Simulation summary

* Fe1 O6 Sr2 Y1 (P2₁/c): r²SCAN+U magnetic moment per atom 0.0 μB/atom
* C2 Li1 Na1 (P4/nmm): a learned potential, harmonic, on a structure that the potential relaxed and DFT didn't MLIP-predicted lowest ω_opt(Γ) (< 0 if imaginary) -99 cm-1, highest zone-centre mode wavenumber from an ML force field neglecting LO/TO splitting 1902 cm-1, minimum phonon frequency over cell-doubling q-points with a machine-learned interatomic potential (negative values denote imaginary frequencies) -115 cm-1, most negative phonon frequency (MLIP, 0 if no imaginary modes) -115 cm-1, highest phonon frequency from a machine-learned interatomic potential 1903 cm-1
* Ag1 Ga1 P4 Si1 Sn1 (Pc), temperature: 300, grain: 50: r2SCAN κph ∥ c (300 K, BTE, r2SCAN) 12.27 W m⁻¹ K⁻¹, ratio of polycrystalline to single-crystal lattice thermal conductivity for 50 nm grains at 300 K in r2SCAN 19 %
* Ba5 Hf2 O15 W2 (P-3m1): r2SCAN B0 128 GPa
* Ge1 Sn1 Te2 (R3m): HSE06, on the structure from r²SCAN+rVV10 HSE06 electronic dielectric constant 34.15
* Cu5 Si3 (P6₃/mcm), (11-21) slab: r2SCAN (remark: perhaps lowered by a distortion) surface formation energy 0.5 J/m2
* LiGe2SbTe4 (R3m), temperature: 600, bands: hse06, carriers: holes, doping: 19: strained cells' levels (r²SCAN, without spin-orbit coupling) valence-band deformation potential 2.8 eV
* ZnSb (Pnnm): r2SCAN density 6.06 g/cm^3, atomization energy per atom 2.08 eV per atom; vs lab value: ZnSb (Pbca): density = 6.38 g/cm³
* MgCd3Se4 (P-43m): r2SCAN density 4.99 g/cm^3, decomposition energy (negative if stable) 3 meV atom⁻¹, atomization energy per atom 2.82 eV per atom
* Ge1 In1 Te2 (R-3m): LDA formation enthalpy -0.2 eV per atom
* BiMgSbTeO8 (C2), temperature: 300: HSE06 κL,c (300 K, BTE, HSE06) 7.66 W m⁻¹ K⁻¹
* Sn3Ge5Si2O20 (P2), (031) surface: r2SCAN surface formation energy 1.3 J/m2
* Mg6ZrS8 (Fm-3m): HSE06 magnetic moment per atom 0.0 μB/atom
* As4 Ba1 Be4 Li2 (I4/mmm), temperature: 300: Boltzmann equation in PET-MAD, on a structure that the potential relaxed and DFT didn't average lattice thermal conductivity at 300 K from the Boltzmann transport equation with a machine-learned potential 5.10 W m⁻¹ K⁻¹, BTE-calculated κ_latt in the direction of easiest heat flow at 300 K (ML interatomic potential) 6.24 W m⁻¹ K⁻¹, lattice thermal conductivity along the least conductive direction at 300 K (BTE, machine-learned potential) 2.82 W m⁻¹ K⁻¹, max-to-min anisotropy ratio of the phonon thermal conductivity at 300 K from BTE calculations with a machine-learned force field 2.21, Tr(κL)/3 of the isotope-pure crystal at 300 K from the phonon Boltzmann equation with an ML interatomic potential 5.12 W m⁻¹ K⁻¹, MLIP-BTE average phonon linewidth normalized by frequency at 300 K 2.69 %
* B1 Cu2 Ga1 S4 (Pna2₁): r2SCAN volume per atom 16 Å3/atom
* F2 V1 (Pa-3): r2SCAN formation enthalpy -3.0 eV per atom
* Al1 O6 Sr1 Ti1 Y1 (Pc), (111) slab: r2SCAN surface formation energy 1.4 J/m2
* stishovite (SiO₂) (P4₂/mnm), temperature: 300, bands: hse06, carriers: electrons, doping: 19: phonons at Γ and the response to a field (r²SCAN) ε_static as supplied to AMSET 10.6, effective polar optical phonon energy 116 meV
* Cu2 Ni1 O4 Ti1 (C2/c), double counting: following, bands: r2scan, kelvin: 600, wavelength: 633: r²SCAN+DMFT at 600 K with no U on the anions PM-state gap in the DMFT optical-response calculation 1.7 eV, R(633 nm) from DMFT 27 %, absorption coefficient at a wavelength of 633 nm from dynamical mean-field theory 4.7 per μm, DMFT absorption onset (α = 5 μm⁻¹) in the insulating state 2.0 eV, α_sol (200 nm film, DMFT) 40 %
* Cl3 S3 Ti1 Zr2 (Pmmn): r²SCAN+rVV10 formation enthalpy -1.9 eV per atom
* Al2 B2 Co1 Fe1 Mn1 (P2/m): r2SCAN magnetic moment per atom 0.0 μB/atom
* Al4 Be16 Fe1 Rh3 (P3m1): r2SCAN density 4.58 g/cm^3, decomposition energy (negative if stable) 9 meV atom⁻¹, atomization energy per atom 4.48 eV per atom, N(EF) 0.13 per eV per atom
* Nb12SnGe3 (P-1): r2SCAN formation enthalpy -0.3 eV per atom
* B2 O4 Sr1 (C2): r²SCAN, of the electrons alone, at long wavelengths linear birefringence 0.145, optical refractive index 1.627; vs lab value: B2 O4 Sr1 (Pbcn): refractive index = 1.65 (powder, at 589 nm, middle principal value, grain immersion)